Task: estimate the r2SCAN meta-GGA result for Mn3Co2Si3 in P63/mcm.
Answer: average volume per atom 12 Å³ per atom

Task: estimate the r2SCAN meta-GGA result for Sc5GaS4 in I4/m.
Answer: average volume per atom 18 Å³ per atom

Q: What does r2SCAN meta-GGA give for KRh6B3 in P-62m?
A: The average volume per atom is 17 Å³ per atom.

Task: estimate the HSE06 hybrid DFT result for zircon (ZrSiO4).
Answer: average volume per atom 11 Å³ per atom
Measurements on ZrSiO4 (I41/amd) find a volume of 10.93 Å³/atom (diffraction).

Task: estimate the r2SCAN meta-GGA result for bismuth oxide (Bi2O3) in Pa-3 (non-spin-polarized).
Answer: average volume per atom 18 Å³ per atom
Measurements on Bi2O3 (P-421c) find a volume of 16.88 Å³/atom (diffraction).

Q: What does r2SCAN meta-GGA give for Mg2HfTi2CN4 in R3m?
A: The average volume per atom is 10 Å³ per atom.

Task: estimate the PBE0 result for GdY2Sc3O6(O2)3 in Cm.
Answer: average volume per atom 12 Å³ per atom

Task: estimate the r2SCAN+rVV10 result for Sn5O8 in P21/c.
Answer: average volume per atom 14 Å³ per atom